First-principles data

PBEsol predicts that Ru₃CoCu₆Al₂ intermetallic in #8 has a net magnetic moment of 0.2 μB per atom.

SOGGA predicts that SbNiCl6 in R-3 (at 3 GPa) has a net magnetic moment of 0.1 μB per atom.

vdW-DF2 gives ZnCoS₂ (zinc cobalt sulfide) in #115 a net magnetic moment of 0.0 μB per atom.

WC gives Co2AuCu2In in P3m1 a net magnetic moment of 0.4 μB per atom.

PBEsol gives VFeCoAu intermetallic in #47 (remark: doubtful) a net magnetic moment of 0.2 μB per atom.

BEEF-vdW predicts that La2Mn3ZnSn4 in P-4m2 (on the lattice of La2Mn3ZnGe4) has a net magnetic moment of 0.7 μB per atom.

r2SCAN predicts that Ru₅Al₃ intermetallic in #65 (remark: not the ground state) has a net magnetic moment of 0.3 μB per atom.

r2SCAN gives CaYCo intermetallic in #63 (ferromagnetic (100) sheets with alternating magnetization) a net magnetic moment of 0.0 μB per atom.

PBEsol gives CoPt₄Ge₃ (cobalt platinum germanide) in #139 (keeping the CoPt₄Cu₃ lattice) a net magnetic moment of 0.0 μB per atom.

r²SCAN+rVV10 predicts that Fe₃PbTe₂ (iron lead telluride) in #194 has a net magnetic moment of 1.4 μB per atom.

HSE06 gives Sr₂VNbO₆ (strontium vanadium niobium oxide) in #12 (ferromagnetic (001) sheets with alternating magnetization) a net magnetic moment of 0.0 μB per atom.

r2SCAN gives BaSrTiRuO6 in F-43m a net magnetic moment of 0.2 μB per atom.

BLYP predicts that Ti₂Cu₃Ga intermetallic in #65 has a net magnetic moment of 0.3 μB per atom.

PBEsol+SOC predicts that GdAlH₆ (gadolinium aluminum hydride) in #166 (keeping the PrAlH₆ lattice) has a net magnetic moment of 0.9 μB per atom.

optB88-vdW predicts that La₂Ru₃CoZn₄ intermetallic in #115 (remark: doubtful) has a net magnetic moment of 0.1 μB per atom.

PBEsol gives KNp₂S₆ (potassium neptunium sulfide) in #71 a net magnetic moment of 0.8 μB per atom.

LDA predicts that Fe₃SnSe₂ (iron tin selenide) in #194 (keeping the Fe₃SnTe₂ lattice) has a net magnetic moment of 1.0 μB per atom.

r2SCAN gives FeNi₄Zn₃ intermetallic in #123 a net magnetic moment of 0.5 μB per atom.

LDA (VWN) predicts that NbMoPt₆ intermetallic in #123 (-1% biaxial strain parallel to (001)) has a net magnetic moment of 0.1 μB per atom.

HSE06 gives Fe₃Co₄ intermetallic in #146 a net magnetic moment of 2.4 μB per atom.

LDA gives L12 Fe₃Ge (uniaxial strain ∥ [001]: +1%) a net magnetic moment of 1.4 μB per atom. Experiment gives unstrained Fe3Ge (cubic L1_2 (ε1), Pm-3m) a saturation moment per atom of 1.65 μB (0 K).

PBEsol gives MoPO₅ in #15 (at 8 GPa) a net magnetic moment of 0.1 μB per atom.

WC predicts that SrSc₂FeO₆ (strontium scandium iron oxide) in #148 has a net magnetic moment of 0.2 μB per atom.

PBEsol gives Pb₄V₃O₁₀ (lead vanadium oxide) in #139 a net magnetic moment of 0.0 μB per atom.

PBEsol predicts that CsGdO₂ (cesium gadolinium oxide) in #194 (+3% biaxial strain parallel to (0001)) has a net magnetic moment of 1.8 μB per atom.

TM predicts that BaMnO₂ (barium manganese oxide) in #152 has a net magnetic moment of 1.2 μB per atom.

r2SCAN predicts that Tm₃PbGe (thulium lead germanide) in #221 has a net magnetic moment of 1.0 μB per atom.

HSE12s gives Tl2CuNiCl6 in P-3m1 a net magnetic moment of 0.3 μB per atom.

r2SCAN gives Fe₇Ni intermetallic in #10 a net magnetic moment of 2.4 μB per atom.

r2SCAN gives Ti₂Nb₃CrN₆ (titanium niobium chromium nitride) in #156 a net magnetic moment of 0.2 μB per atom.

PBEsol predicts that MnRu2As in P4/mmm (spins 120° spiral) has a net magnetic moment of 0.0 μB per atom.

HLE16 gives CoB₂SnO₆ in #148 a net magnetic moment of 0.3 μB per atom. In the lab, it shows a saturation moment per atom of 0.213 μB (powder, in a saturating field, 1.8 K, saturation magnetization in fields up to 14 T).